Calculated properties

| crystal | symmetry | case | lab value | theory | remark | result |
|---|---|---|---|---|---|---|
| SnTi5As6 | C2/m | - | - | SevenNet-0 (machine-learned potential) | - | volume 18.3 Å^3/atom |
| Ga2GeSiO7 | Cm | - | - | HSE03 | - | theoretical band-gap energy 4.71 eV |
| GeSc2Se2Te2 | I-4m2 | -3.6% biaxial strain in the (001) plane, other dimensions held | - | r²SCAN | - | strain energy 37.61 meV/atom; mean in-plane stress σ∥ (positive = tensile) -6.986 GPa |
| wurtzite CuCl | P63mc | under biaxial strain of -3% in the (0001) plane | unstrained CuCl (P63mc): volume 21.25 Å³/atom (diffraction) | GFN1-xTB (tight binding) | - | volume 20.3 Å^3/atom |
| SnZnSb2 | I-42d | at 1 gigapascals | - | r²SCAN | - | lowest optical phonon frequency at Γ (imaginary shown as negative) 46.96 cm⁻¹ |
| Cu2InGaO4 | P-3m1 | +3% shear strain between [11-20] and [1-100] | - | PBEsol | - | strain energy 1.760 meV/atom; shearing stress 1.528 GPa |
| Heusler GaPd2Li | - | - | - | PBEsol | without LO-TO splitting | highest optical phonon frequency at Γ 418 cm⁻¹ |
| AgAuNb2Sc2 | P-1 | C2/m atomic arrangement | - | PBE | - | electronic DOS in a window of about ±0.4 eV centered on the Fermi energy 0.795 states/eV per atom; energy difference ΔE with respect to the Cm ordered configuration -1.544 meV/atom |
| CrZrN2 | P4/mmm | - | - | r²SCAN | - | lowest optical phonon frequency at Γ (imaginary shown as negative) 182.8 cm⁻¹ |
| Ti5Se4 | I4/m | - | - | PBE | - | volume 18.3 Å^3/atom |
| AuMgNa4 | I422 | - | - | PBE | - | ΔEf -0.11 eV/atom |
| SnHfGeSi3N8 | Pm | at 1.5 gigapascals | - | HSE06@PBE | - | theoretical band-gap energy 3.27 eV |
| Pb2Ga2ZrCa | Amm2 | - | - | PET-OMat-S (machine-learned potential) | - | ΔEf -0.23 eV/atom |
| SnNbCa2O6 | I4/m | at 2.5 gigapascals | - | PET-MAD-S 1.6 (machine-learned potential) | - | volume 12.4 Å^3/atom |
| Ti4S3Se5 | P3m1 | - | - | rev-vdW-DF2 | - | electronic DOS in a window of about ±0.4 eV centered on the Fermi energy 0.302 states/eV per atom |
| MnNi3Al2 | P4/mmm | -2.25% uniaxial strain along [100], other dimensions held | - | PBEsol | - | electronic DOS in a window of about ±0.2 eV centered on the Fermi energy 0.547 states/eV per atom; spin polarization around the Fermi energy -19.93 %; largest local magnetic moment (spin contribution) 3.373 Bohr magnetons; strain energy 4.155 meV/atom; applied uniaxial stress (σ > 0 for tension) -5.116 GPa |
| Al8CuPtIr2 | C222 | ε_[001] = +1.2%, uniaxial | - | RPBE | doubtful: the average over energy may be far from the value at the Fermi level itself, and can even change the other way | electronic DOS in a window of about ±0.4 eV centered on the Fermi energy 0.425 states/eV per atom |
| Pt5CoGeSi5 | Pm | - | - | PBE | - | volume 14.5 Å^3/atom |
| CdZn2Se3 | P3m1 | - | - | PBE+D3(BJ) | - | theoretical Eg^dir 0.694 eV |
| ReMo | Cmm2 | - | - | PBE | - | ΔEf 0.12 eV/atom |
| ScRuFe2O6 | R3 | - | - | PBE | doubtful | electronic DOS in a window of about ±0.2 eV centered on the Fermi energy 0.410 states/eV per atom; spin polarization around the Fermi energy -82.50 %; largest local magnetic moment (spin contribution) 3.401 Bohr magnetons |
| TiSiO4 | F-43m | in the HfSiO4 lattice | - | PW91 | - | theoretical band-gap energy 3.37 eV |
| PbCdSSe | P3m1 | - | - | PBE | - | volume 25.5 Å^3/atom |
| KLaBi | I4/mmm | - | - | PBE | - | cell length a 5.177 Å; c 18.83 Å; theoretical density 5.094 g/cc; average nearest-neighbor distance ⟨dNN⟩ 3.515 Å |